First-principles data

TaWTe4 (P-6m2, no. 187), Sb_Te center (next to 3 Ta), doped with 25% antimony by r2SCAN meta-GGA (remark: doubtful: the average over energy may be far from the value at the Fermi level itself, and can even change the other way) -> electronic DOS in a window of about ±0.4 eV centered on the Fermi energy 0.378 states/eV per atom
barium carbonate (BaCO3) (Pnma, no. 62), (001) facet, 8.9 Å thick by PBE+D3 -> E_vac − E_VBM 4.04 eV
Sc2Ge2S5 (P-3m1) by rev-vdW-DF2 -> orientationally averaged effective hole mass (harmonic average) 0.552 m_e
(0001) Tl3Pb surface (P63/mmc, no. 194), 5.6 Å thick by DFT-LDA -> average distance from each atom to its closest neighbor 3.332 Å, geometric slab thickness excluding atomic radii 2.932 Å, minimum interatomic distance 3.319 Å
PtPb (P63/mmc), (11-20) surface, 8.6 Å film by SevenNet-l3i5 (machine-learned potential) -> surface energy γ 0.59 J/m²
MgCd2Te2S (Imm2, no. 44) by r2SCAN meta-GGA (remark: doubtful) -> orientationally averaged effective hole mass (harmonic average) 0.589 m_e
In3Ga2AlSb6 (Pm, no. 6) by DFT-LDA -> ΔE_mix vs. Pm In5AlSb6 and Pm Ga5AlSb6 7.132 meV atom⁻¹
(001) Y2HfO5 surface (Cmcm, no. 63), 10.9 Å thick by DFT (PBE) -> surface energy γ 1.24 J/m²
(11-20) Zn2STe surface (R3m, no. 160), 6.1 Å thick by HSE06@PBE -> calculated Eg 2.58 eV; vs experiment: bulk ZnS0.5Te0.5 (alloy): band gap 2.36 eV
Y3Sc2AlN6 (P3m1, no. 156), Pb_Sc center (site 2 of 2), sublattice concentration 1/6 by DFT (PBE) (remark: doubtful: the moment doesn't fit the electron count, so bands are partly filled on this k-mesh) -> net spin magnetisation per cell 0.502 μB, highest spin magnetic moment among all atomic sites 0.111 μB
BaFe2Se3 (Pnma, no. 62) by DFT (PBEsol) (remark: not the ground state) -> calculated Eg 0.00 eV; vs experiment: band gap 0.25 eV (single crystal, 300 K, optical conductivity onset from reflectivity)
CdHgI4 (P-4m2, no. 115) by PBE+D3 -> bulk modulus 14 GPa
TaFe3 (Fm-3m, no. 225) by DFT (PBEsol) -> magnetic moment 1.25 μB/atom
TaNb2HfC3 (R3m) by DFT (PBE) -> volume per atom 12.9 Å³/atom
NaAlAsI (Fmmm), (110) surface, 14.7 Å film by DFT (PBE) -> E_vac − E_VBM 4.26 eV
GeSb2Se4 (R3m, no. 160), sheet, number of layers: 1 by revTPSS (remark: doubtful: the gap is so narrow that the bands may be crossed or inverted) -> calculated Eg 0.08 eV
tungsten disulfide (WS2) (P63/mmc, no. 194), sheet, 2-layer by vdW-DF -> calculated Eg 1.34 eV; vs experiment: WS2 (P63/mmc): optical gap 1.98 eV (nanostructure, 1 layer, room-temperature photoluminescence)
YSc2Ga2N5 (R-3m) by DFT (PBEsol) -> cell length a 3.184 Å, unit-cell edge length c 37.76 Å
iron(II) selenide (FeSe) (P4/nmm, no. 129), sheet, 3-layer by DFT-LDA (remark: doubtful) -> WF 4.59 eV; vs experiment: FeSe (P4/nmm): work function 5.05 eV (on the (001) face, by laser photoemission, on a cleaved crystal)
Cr3NiSb4 (P-3m1, no. 164), As_Sb center (next to 6 Cr), doped with 25% arsenic by WC -> electronic DOS in a window of about ±0.4 eV centered on the Fermi energy 0.707 states/eV per atom, spin polarisation of the electronic states near the Fermi level 2.57 %, net spin magnetisation per cell 7.714 μB, highest spin magnetic moment among all atomic sites 2.535 μB
CsK3Cl4 (Pm-3m, no. 221), V_Cl[0] center (next to 6 K), relative to the pure elements, supercell of 32 atoms by SevenNet-l3i5 (machine-learned potential) -> formation energy 2.66 eV
Ti3C2Ge (P63/mmc, no. 194), Zr_Ti center (6-fold site), sublattice concentration 1/24 by PET-OMat-S (machine-learned potential) -> substitution energy E_sub 0.43 eV
(100) rutile vanadium dioxide surface, 9.2 Å thick by DFT-LDA -> magnetic moment 0.33 μB/atom
Ta2TiC3 (C2/m, no. 12), O_C center (next to 6 Ta), biaxially strained by -0.75% in the (11-20) plane ({110} in cubic notation), substituted fraction 1/12 by DFT (PBE) -> electronic DOS in a window of about ±0.4 eV centered on the Fermi energy 0.315 states/eV per atom
lithium tantalate (LiTaO3) (C2/m, no. 12) by SevenNet-0 (machine-learned potential) -> volume per atom 12.3 Å³/atom; vs experiment: LiTaO3 (R3c): volume 10.57 Å³/atom (293 K, diffraction)
(100) GeTiO4 surface (P-421m, no. 113), 6.8 Å thick by r2SCAN meta-GGA -> surface energy γ 1.05 J/m²
GaAlN2 (P3m1, no. 156) by revPBE (remark: doubtful: it includes the strain energy of another functional's geometry) -> formation energy -0.92 eV atom⁻¹
r-boron nitride, sheet, number of layers: 1 by rev-vdW-DF2 -> average distance from each atom to its closest neighbor 1.449 Å, vertical distance between the top and bottom atoms 0.000 Å, cell length a 2.509 Å
(100) Ni2GaBi surface (Pmn21, no. 31), 6.1 Å thick by DFT (PBE) -> calculated Eg 0.00 eV
SnSTe (P3m1), sheet, 1 layer by rev-vdW-DF2 -> formation energy -0.13 eV atom⁻¹
SnHgS2 (R3m, no. 160) by rev-vdW-DF2 -> cell length a 4.011 Å, unit-cell edge length c 22.61 Å, ρ_calc 6.065 g/cm^3, average distance from each atom to its closest neighbor 2.607 Å, mean interlayer d-spacing 7.535 Å
(0001) hexagonal close-packed rhodium metal surface, 6.6 Å thick by PET-MAD-S 1.6 (machine-learned potential) -> surface energy γ 2.35 J/m²